Computed values

K2Sb2HfS6 (P-3, trigonal) by r2SCAN -> computed E_gap 2.1 eV
39R-carborundum (R3m, rhombohedral) by Tersoff (force field) -> volume per atom 10 Å³/atom; vs observed: SiC (P3m1): volume 10.34 Å³/atom (diffraction)
LiCo6P4 (P-6m2, hexagonal), +3% biaxial strain in the (10-10) plane by PBE -> volume per atom 12 Å³/atom
tin(II) sulfide, ultrathin sheet by PBE -> electron affinity (EA) 3.1 eV
Zn6S5Se (P3m1, trigonal) by WC (remark: doubtful: it includes the strain energy of another functional's geometry) -> formation energy per atom -0.8 eV/atom
MnP-type iron(III) phosphide, -3% biaxial strain in the (010) plane by r2SCAN+rVV10 -> computed E_gap 0.0 eV
CuZr (Cmcm, orthorhombic) by LDA (remark: doubtful) -> ⟨vF⟩ 2.419 10⁵ m/s
HfTaC (R3m, rhombohedral) by SevenNet-0 (machine-learned potential) -> formation energy per atom -0.7 eV/atom
W2Se3Te, ultrathin sheet, -1% biaxial strain in its plane by PBE -> computed smallest direct gap 1.470 eV
cubic diamond (carbon) by HSEsol -> computed smallest direct gap 6.982 eV; vs observed: smallest direct gap 7.3 eV (diamond, Γ25'v to Γ15c)
Ca2VGeO6 (P4/mmm) by CHGNet 0.3.0 (machine-learned potential) -> polycrystalline shear modulus in the Voigt-Reuss-Hill approximation 68.66 GPa, aggregate Young's modulus Y (VRH) 182.0 GPa, C11 258.7 GPa, C12 158.9 GPa, C13 127.8 GPa, C33 229.7 GPa
Ge4P2BrCl, ultrathin sheet, +6% uniaxial strain in its plane, at right angles to a shortest lattice vector by PBEsol -> average electron effective mass 0.45 m0